{"formula": "Ag2InGaTe4", "sg": "I-4", "case": "at 2 GPa", "xc": "DFT-PBEsol", "calculated band gap [eV]": 0.31, "experimental value": "AgGa0.5In0.5Te2 (alloy, I-42d): band gap = 1.14 eV (film, optical absorption)"}